Computed values

compound, space group, system, experiment, functional, remark, result
orthorhombic LaZnGa, Imm2, -, -, DFT-LDA, -, volume 21 Å³ per atom
tetragonal Rh3Cu2In, P4/mmm, -, -, HSE06 hybrid DFT, doubtful: it includes the strain energy of another functional's geometry, E_f -0.1 eV atom⁻¹
tetragonal Ta2CuAl, I4/mmm, -, -, HSE06 hybrid DFT, -, "near-Fermi-level density of states (DOS, window half-width ≈ 0.2 eV) 0.331 states/eV per atom; ⟨v_F⟩ 6.341 10⁵ m/s; Voigt–Reuss–Hill shear modulus 73.76 GPa; VRH-averaged elastic modulus E 193.9 GPa; C11 223.2 GPa; C12 184.4 GPa"
orthorhombic In3Al2P2As3, Imm2, -, -, DFT (PBEsol), -, E_f -0.3 eV atom⁻¹
tetragonal Sc4AuCu3, P4/mmm, at the lattice parameters of Sc4AuZn3, -, HSEsol, -, calculated E_g 0.0 eV
Cd4Al3GaAs4O4, P1, -, -, DFT (PBEsol), doubtful: the gap is so narrow that the bands may be inverted, hole effective mass (harmonic mean over directions) 0.572 m_0
trigonal Hg2B, P-3m1, -, -, RPA@r2SCAN, doubtful: it includes the strain energy of another functional's geometry, E_f 0.4 eV atom⁻¹
rhombohedral Pb3SnSe4, R-3m, under biaxial strain of -2% in the (0001) plane, -, DFT (PBEsol), -, min. optical phonon freq. at Γ (imag. as negative) 41.10 cm-1
L12 ZrRh3, Pm-3m, +3.6% biaxial strain in the (111) plane, -, DFT-LDA, -, "near-Fermi-level density of states (DOS, window half-width ≈ 0.2 eV) 0.950 states/eV per atom; ⟨v_F⟩ 4.125 10⁵ m/s; energy difference ΔE with respect to the unstrained lattice 54.91 meV per atom; average in-plane stress (σ_xx + σ_yy)/2 (tensile > 0) 15.45 GPa"
trigonal GeSc4STe6, P-3m1, -, -, HISS+SOC, -, calculated smallest direct gap 1.494 eV
rhombohedral BaPt, R-3m, -, -, HSE06 hybrid DFT, -, B_0 20 GPa
rhombohedral Ir3Au, R-3m, -, -, DFT (PBEsol), -, "near-Fermi-level density of states (DOS, window half-width ≈ 0.2 eV) 0.913 states/eV per atom; ⟨v_F⟩ 5.261 10⁵ m/s"
orthorhombic TaTiSi, Cmcm, -, -, DFT (PBEsol), -, polycrystalline longitudinal sound velocity 5.814 km/s; S-wave velocity of the polycrystalline material 3.185 km/s; Debye temperature derived from elastic moduli 423.8 K
monoclinic Zr2RuGe, P21/m, at the lattice parameters of Zr2CoGe, -, HSE06 hybrid DFT, -, calculated E_g 0.0 eV
SrAg2GeS2Se2, C2, -, -, PET-OMat-S (machine-learned potential), -, B_0 33 GPa
monoclinic Ag2CO3, -, strained +1.5% in shear between [001] and [010], -, HISS, -, calculated smallest direct gap 3.641 eV; energy difference ΔE with respect to the unstrained lattice 0.227 meV per atom; τ_shear 0.360 GPa
tetragonal V4Au, I4/m, -, -, DFT (PBEsol), -, B_0 201 GPa
D022 TaPd3, -, -, volume = 15.01 Å³/atom (diffraction), r2SCAN meta-GGA, -, volume 15 Å³ per atom
tetragonal Ag2SbAlSe4, I-4, -, -, r2SCAN meta-GGA, -, E_f -0.4 eV atom⁻¹
orthorhombic In2AlP3, C2221, -, -, r2SCAN meta-GGA, -, cell parameter a 5.763 Å; lattice parameter b 17.24 Å; length of lattice vector c 5.756 Å; ρ 4.059 g cm⁻³; average nearest-neighbor distance 2.436 Å
Cd2Zn3Se5, R3m, on the lattice of Mg2Zn3Se5, -, r2SCAN meta-GGA, -, min. optical phonon freq. at Γ (imag. as negative) 21.66 cm-1; average electronic part of the relative permittivity 6.430; directionally averaged long-wavelength refractive index 2.536
orthorhombic SrSc2O4, Ama2, -, -, r2SCAN meta-GGA, -, volume 17 Å³ per atom
rhombohedral BaPdCuGa, R3m, -, -, DFT (PBEsol), -, "near-Fermi-level density of states (DOS, window half-width ≈ 0.2 eV) 0.617 states/eV per atom; ⟨v_F⟩ 4.975 10⁵ m/s; Voigt–Reuss–Hill shear modulus 21.45 GPa; VRH-averaged elastic modulus E 57.24 GPa; C11 117.5 GPa; C12 54.14 GPa"
tetragonal BeSiP2, I-42d, -, -, PET-OMAD-S (machine-learned potential), -, volume 16 Å³ per atom
orthorhombic GaAlBAs3, Imm2, -, -, DFT (PBEsol), -, hole effective mass (harmonic mean over directions) 0.173 m_0; Voigt–Reuss–Hill shear modulus 52.28 GPa; VRH-averaged elastic modulus E 130.4 GPa; polycrystalline Poisson's ratio ν (Hill average) 0.247; Vickers hardness H_V from an empirical formula 7.895 GPa
trigonal ScAgSe2, P3m1, -, -, DFT-LDA, -, conduction-band effective mass 0.72 m_0
MgSe, R3m, -, "MgSe (rock salt, Fm-3m): refractive index = 2.44 (at 589 nm); MgSe (rock-salt, Fm-3m): electronic permittivity = 5.95", r2SCAN meta-GGA, -, min. optical phonon freq. at Γ (imag. as negative) 38.33 cm-1; average electronic part of the relative permittivity 4.237; directionally averaged long-wavelength refractive index 2.058; optical anisotropy Δn (n_e − n_o) 0.018
orthorhombic TiGeO4, Cmmm, at the lattice parameters of HfGeO4, -, r2SCAN meta-GGA, -, average nearest-neighbor distance 1.970 Å; mean distance between the titanium site and the 6 closest atoms 2.013 Å
delafossite CuGaO2, R-3m, -0.5% biaxial strain in the (10-10) plane, -, r2SCAN meta-GGA, -, min. optical phonon freq. at Γ (imag. as negative) 132.7 cm-1
rhombohedral Cd3Hg2S3Se2, R3m, -, -, DFT (PBEsol), -, E_f -0.4 eV atom⁻¹
cubic IrRhAgGa, F-43m, -, -, r2SCAN meta-GGA, -, volume 15 Å³ per atom
trigonal In5AlAs3P3, P3m1, -, -, r2SCAN+rVV10, -, E_f -0.4 eV atom⁻¹